Computed values

Calculations on a sheet of InS with DFT (PBE) (remark: without LO-TO splitting) yield a highest Γ-point phonon frequency of 279 cm-1.
With PBE+D3(BJ), we obtain for a sheet of dibismuth triselenide an IP of 6.1 eV.
With GFN1-xTB (tight binding), we obtain for GeSi in C2/m (+0.75% biaxial strain in the (100) plane) (remark: doubtful) a m_e* of 0.30 m0.
Calculations on Ge4Ni2PdPt in Pm with MACE-MPA-0 (machine-learned potential) yield a formation energy of -0.4 eV per atom.
Calculations on BaAu5 in P6/mmm with DFT (PBEsol) yield a V/N of 21 Å^3/atom. When it is measured, the volume is 21.23 Å³/atom (diffraction).
With DFT (PBEsol), we obtain for HfO6SnZn2 in R3 (-1.2% biaxial strain in the (11-20) plane) a strain energy per atom of 3.154 meV/atom and a mean in-plane stress (negative in compression) of -3.572 GPa.
Calculations on MnBi2Te4 in R-3m with rev-vdW-DF2 yield a unit-cell parameter a of 4.317 Å, a unit-cell edge length c of 41.09 Å, a density ρ of 7.386 g/cc and an average nearest-neighbor distance ⟨d_NN⟩ of 2.995 Å. Experiment gives it a = 4.334, c = 40.91 Å (diffraction).
With r²SCAN+rVV10, we obtain for MoPtSe4 in C2/m a V/N of 21 Å^3/atom.
Calculations on cotunnite-type SrH2 in Pnma (-2.4% biaxial strain in the (001) plane) with TPSS yield a m_e* of 0.59 m0.
With DFT (PBEsol), we obtain for CdO2Zn in P3m1 (-2.25% biaxial strain in the (0001) plane) a strain energy per atom of 6.646 meV/atom and a mean in-plane stress (negative in compression) of -3.360 GPa.
Calculations on Si2TiZr in Pmc21 with DFT (PBEsol) yield a unit-cell parameter a of 3.700 Å, a lattice constant b of 5.139 Å, a unit-cell edge length c of 6.740 Å, a density ρ of 5.060 g/cc, an average nearest-neighbor distance ⟨d_NN⟩ of 2.529 Å and a min. Si–1NN distance of 2.420 Å.
Calculations on Al2N3Sc in Cm (+1.2% uniaxial strain along [100]) with SevenNet-0 (machine-learned potential) yield a V/N of 12 Å^3/atom.